DFT results

We ran TPSS on Rh5Ni (P-6m2) and found that its atomic volume is 13.3 Å³ per atom.

We ran PET-OMAD-S (machine-learned potential) on tetragonal In2AlPSb2 (I-4m2) and found that its E_form is -0.11 eV per atom.

We ran PBE on TaVO5 (Pmn21) (-3% biaxial strain in the (100) plane) and found that its lattice parameter a is 3.847 angstrom, its unit cell dimension b is 3.861 angstrom, its lattice parameter c is 12.10 angstrom, its mass per unit volume is 5.761 g/cm³, its average nearest-neighbor distance ⟨dNN⟩ is 1.795 angstrom and its d_min(Ta–first shell) is 1.853 angstrom.

When a nanosheet of GeSb2SeTe3 (-1.2% in-plane biaxial strain) is calculated with r2SCAN, the computed bandgap is 0.59 eV.

We ran PBE on PdNi6AgIn4 (Pmm2) (+1.5% biaxial strain in the (001) plane) and found that its atomic volume is 17.3 Å³ per atom.

We ran PBE on orthorhombic BaAl2ZrO6 (Imm2) (remark: doubtful: it includes the strain energy of another functional's geometry) and found that its E_form is -2.89 eV per atom.

We ran SevenNet-0 (machine-learned potential) on monoclinic HfMo2Cr (P2/m) ([010], [100] shear strain component = +2.25%) (remark: doubtful: it relaxed to a cell whose proportions differ from the given one's by over 8%) and found that its strain-induced change in total energy is 0.816 meV atom⁻¹ and its shear stress σs is 0.710 GPa.

When orthorhombic ordered Si2.5Ge0.5C2 (Imm2) is calculated with r2SCAN, the atomic volume is 11.9 Å³ per atom.

We ran PBEsol on ReSeTe (P-6m2) (remark: doubtful: it includes the strain energy of another functional's geometry) and found that its E_form is 0.05 eV per atom.

We ran r2SCAN on Pb2SnTiO6 (Pmm2) and found that its computed bandgap is 2.71 eV.

When tetragonal Ca2ZrTiO6 (P4/mmm) is calculated with PBEsol, the E_form is -3.16 eV per atom.

When rhombohedral elemental antimony (R-3m) ([1-100] axis strained uniaxially by -0.75%) is calculated with PBE (remark: without LO-TO splitting), the highest Γ-point phonon frequency is 146 cm^-1. Experimentally, unstrained Sb (rhombohedral beta-antimony, R-3m) has a highest zone-centre phonon of 150.1 cm⁻¹ (Raman microscopy).

When hexagonal ordered Mg0.5Zn0.5Se (P6_3mc) (4 GPa) is calculated with MACE-MPA-0+D3(BJ) (machine-learned potential), the atomic volume is 23.0 Å³ per atom.

When tetragonal NdOBr (neodymium oxide bromide) (P4/nmm) is calculated with HSEsol (remark: not the ground state), the maximum spin magnetic moment on a single atom is 2.842 μ_B.

We ran optB86b-vdW on orthorhombic ordered Hf0.25Ti0.75Si2 (Amm2) and found that its computed bandgap is 0.00 eV.

We ran r2SCAN+D3(BJ) on trigonal ZrTaSnSe6 (P3m1) ([11-20] axis strained uniaxially by +1%) and found that its atomic volume is 24.7 Å³ per atom.

When trigonal ZrTiS2Se2 (P3m1) (-1.5% (0001) biaxial strain) is calculated with PBE+D3(BJ), the atomic volume is 20.7 Å³ per atom.

When tetragonal TiWCo6 (P4/mmm) (+0.75% (001) biaxial strain) is calculated with PET-OMat-S (machine-learned potential), the atomic volume is 11.6 Å³ per atom.

When W3GeSi5 (Imm2) is calculated with PET-MAD-S 1.6 (machine-learned potential), the bulk modulus is 197 GPa.

When tetragonal Fe6CoPt (P4/mmm) is calculated with EAM (force field) (remark: without LO-TO splitting), the highest Γ-point phonon frequency is 324 cm^-1.

When Ba3Sr3Mn2N6 (P-6) is calculated with PET-OMat-S (machine-learned potential), the bulk modulus is 35 GPa.

When alpha-lithium metaborate (6 GPa) is calculated with PBEsol (remark: without LO-TO splitting), the highest Γ-point phonon frequency is 1469 cm^-1.

When monoclinic YScSi2O7 (C2) ([010], [100] shear strain component = +3.6%) is calculated with PBEsol, the strain-induced change in total energy is 2.869 meV atom⁻¹ and the shear stress σs is 2.082 GPa.

When hexagonal CO2 (carbon dioxide) (P6_222) is calculated with PBEsol, the ΔE relative to P41212 is 235.0 meV atom⁻¹.

When trigonal GaBN2 (P3m1) is calculated with LDA, the lowest ω_opt(Γ) (< 0 if imaginary) is 258.3 cm^-1.

When orthorhombic MoTi3Si2Ge2 (Pmm2) is calculated with PET-OMAD-S (machine-learned potential), the E_form is -0.46 eV per atom.

We ran PBE on monoclinic ordered Sn0.5Si0.5O2 (C2) (+2.4% (010) biaxial strain) and found that its atomic volume is 19.1 Å³ per atom.

When cubic ordered Ta0.5Nb0.5Mn2 (F-43m) is calculated with PBEsol (remark: doubtful), the net magnetic moment μ is 0.27 μB per atom.

When tetragonal LiSr4Mg (I422) (+3% (100) biaxial strain) is calculated with PBEsol, the DOS near EF (about ±0.2 eV) is 1.120 states/eV per atom, the strain-induced change in total energy is 3.475 meV atom⁻¹ and the half-trace of the in-plane stress tensor (compression negative) is 0.467 GPa.

When Al3PAs2 (P3m1) (+0.5% biaxial strain in the (0001) plane) is calculated with mBJ, the computed bandgap is 2.15 eV.

When monoclinic ordered Ge0.1875Si0.8125 (Cm) is calculated with r2SCAN (remark: doubtful), the CBM effective mass is 0.29 mₑ.

We ran r2SCAN on rhombohedral Mo3IrO8 (R-3) (-2.4% (0001) biaxial strain) and found that its net magnetic moment μ is 0.41 μB per atom.